Calculated properties

Cd3HgSn4S4 [Cm]; r²SCAN (remark: doubtful: the cells may differ in a second way, such as a distortion that only some of them made, so their differences needn't come from the stated change); near-Fermi-level density of states (DOS, window half-width ≈ 0.4 eV): 0.196 states/eV per atom
WPt5 [P2/m]; GGA-PBEsol; near-Fermi-level density of states (DOS, window half-width ≈ 0.4 eV): 0.882 states/eV per atom
Sc2Ni5RhB4 [Cmmm]; optB88-vdW; near-Fermi-level density of states (DOS, window half-width ≈ 0.4 eV): 0.555 states/eV per atom
IrPb [P6_3/mmc]; GGA-PBEsol; near-Fermi-level density of states (DOS, window half-width ≈ 0.4 eV): 0.618 states/eV per atom
MgMoSe4 [C2/c], -1.5% biaxial strain in the (010) plane; rVV10; near-Fermi-level density of states (DOS, window half-width ≈ 0.4 eV): 0.421 states/eV per atom; strain-induced change in total energy: 2.708 meV atom⁻¹; average in-plane stress (σxx + σyy)/2 (tensile > 0): -1.130 GPa
AlInGaBSb3As [Pm]; HSE06; near-Fermi-level density of states (DOS, window half-width ≈ 0.4 eV): 0.047 states/eV per atom; excess enthalpy over a mechanical mixture of Pm AlInGaBAs4 and Pm AlInGaBSb4: 56.13 meV atom⁻¹
Ru4NiPd3Si4 [I-42m]; r²SCAN; near-Fermi-level density of states (DOS, window half-width ≈ 0.4 eV): 0.663 states/eV per atom; spin polarisation near the Fermi level: -17.85 %; maximum site-projected spin moment: 0.746 Bohr magnetons
Cr8AlIn [P-1]; rev-vdW-DF2 (remark: not the ground state; doubtful); near-Fermi-level density of states (DOS, window half-width ≈ 0.4 eV): 0.747 states/eV per atom
Cu7AgP4 [P-43m]; r²SCAN; near-Fermi-level density of states (DOS, window half-width ≈ 0.4 eV): 0.396 states/eV per atom; highest Γ-point phonon frequency of the simulation cell: 358.9 cm-1; excess enthalpy over a mechanical mixture of Fm-3m Cu2P and Fm-3m Ag2P: 33.47 meV atom⁻¹
CrGe2 [Fmmm]; GGA-PBEsol (remark: doubtful: it relaxed to a cell whose proportions differ from the given one's by over 8%); near-Fermi-level density of states (DOS, window half-width ≈ 0.4 eV): 0.351 states/eV per atom; highest Γ-point phonon frequency of the simulation cell: 293.9 cm-1
Ge5Sn3C6 [Cm]; WC; near-Fermi-level density of states (DOS, window half-width ≈ 0.4 eV): 0.222 states/eV per atom
Co3Al2Ga [P-3m1]; LDA; near-Fermi-level density of states (DOS, window half-width ≈ 0.4 eV): 0.555 states/eV per atom
HfSSe [P3m1], on the lattice of MoSSe; r²SCAN; near-Fermi-level density of states (DOS, window half-width ≈ 0.4 eV): 0.374 states/eV per atom
FeMn4 [I4/m], pressure: 12 GPa; GGA-PBEsol; near-Fermi-level density of states (DOS, window half-width ≈ 0.4 eV): 1.267 states/eV per atom; highest Γ-point phonon frequency of the simulation cell: 299.3 cm-1; maximum site-projected spin moment: 0.948 Bohr magnetons
PdAgC4N4 [Cmcm]; GGA-PBEsol; near-Fermi-level density of states (DOS, window half-width ≈ 0.4 eV): 0.287 states/eV per atom
Hf4ZrS9Te [P3m1], +3% uniaxial strain along [11-20], other dimensions held; r2SCAN+D3(BJ); near-Fermi-level density of states (DOS, window half-width ≈ 0.4 eV): 0.190 states/eV per atom; strain-induced change in total energy: 8.409 meV atom⁻¹; σ (uniaxial, tension positive): 3.848 GPa
Nb2MoRu9 [P-3m1]; GGA-PBEsol; near-Fermi-level density of states (DOS, window half-width ≈ 0.4 eV): 1.042 states/eV per atom
η-Mn3N2 [I4/mmm], +1.5% biaxial strain in the (001) plane; AM05; near-Fermi-level density of states (DOS, window half-width ≈ 0.4 eV): 0.488 states/eV per atom; maximum site-projected spin moment: 3.240 Bohr magnetons [experiment: unstrained Mn3N2 (I4/mmm): ordered moment 3.4 μB (for Mn, 11 K, neutron powder diffraction)]
VAg3Au [Cmcm]; r²SCAN (remark: not the ground state; doubtful); near-Fermi-level density of states (DOS, window half-width ≈ 0.4 eV): 0.689 states/eV per atom; highest Γ-point phonon frequency of the simulation cell: 223.2 cm-1; excess enthalpy over a mechanical mixture of I4/mmm VAu4 and I4/mmm VAg4: 16.32 meV atom⁻¹
Co2MnNiB2 [Fmm2]; GGA-PBEsol; near-Fermi-level density of states (DOS, window half-width ≈ 0.4 eV): 0.872 states/eV per atom; spin polarisation near the Fermi level: -32.53 %; highest Γ-point phonon frequency of the simulation cell: 561.3 cm-1; maximum site-projected spin moment: 2.321 Bohr magnetons; excess enthalpy over a mechanical mixture of Fmmm CoNiB and Fmmm CoMnB: 38.78 meV atom⁻¹
Au3C [R-3m]; MS-B86bl; near-Fermi-level density of states (DOS, window half-width ≈ 0.4 eV): 0.437 states/eV per atom
RhPdZnIn [Cmm2]; HSE06; near-Fermi-level density of states (DOS, window half-width ≈ 0.4 eV): 0.250 states/eV per atom
Sr4Au6GaSi [Fmm2]; AM05; near-Fermi-level density of states (DOS, window half-width ≈ 0.4 eV): 0.475 states/eV per atom
NbB [P21/m]; optB86b-vdW; near-Fermi-level density of states (DOS, window half-width ≈ 0.4 eV): 0.249 states/eV per atom
Hf2TiV6Mn3 [Immm]; r2SCAN-L; near-Fermi-level density of states (DOS, window half-width ≈ 0.4 eV): 1.040 states/eV per atom
ordered PtAl0.5Ga0.5Ge [P-4m2]; HSE06; near-Fermi-level density of states (DOS, window half-width ≈ 0.4 eV): 0.252 states/eV per atom; excess enthalpy over a mechanical mixture of F-43m PtAlGe and F-43m PtGaGe: -0.392 meV atom⁻¹
Lu3BiSb2O6 [C2/m]; r²SCAN (remark: doubtful: the k-mesh, or the interpolation on it, may be too coarse); near-Fermi-level density of states (DOS, window half-width ≈ 0.4 eV): 0.169 states/eV per atom; excess enthalpy over a mechanical mixture of R-3m LuBiO2 and R-3m LuSbO2: -2.212 meV atom⁻¹
LuCoC2 [Amm2]; GGA-PBEsol; near-Fermi-level density of states (DOS, window half-width ≈ 0.4 eV): 0.424 states/eV per atom; highest Γ-point phonon frequency of the simulation cell: 1327 cm-1
Hf5Zn [P4/mmm]; r²SCAN; near-Fermi-level density of states (DOS, window half-width ≈ 0.4 eV): 1.000 states/eV per atom
HfTi2V6Mn3 [Immm], under biaxial strain of -2.4% in the (001) plane; HISS; near-Fermi-level density of states (DOS, window half-width ≈ 0.4 eV): 0.582 states/eV per atom; strain-induced change in total energy: 21.61 meV atom⁻¹; average in-plane stress (σxx + σyy)/2 (tensile > 0): -11.04 GPa
Li2AgCu2 [I4/mmm]; BEEF-vdW; near-Fermi-level density of states (DOS, window half-width ≈ 0.4 eV): 0.288 states/eV per atom
SrNi2Zn2 [Fmmm]; r²SCAN; near-Fermi-level density of states (DOS, window half-width ≈ 0.4 eV): 0.495 states/eV per atom; highest Γ-point phonon frequency of the simulation cell: 219.9 cm-1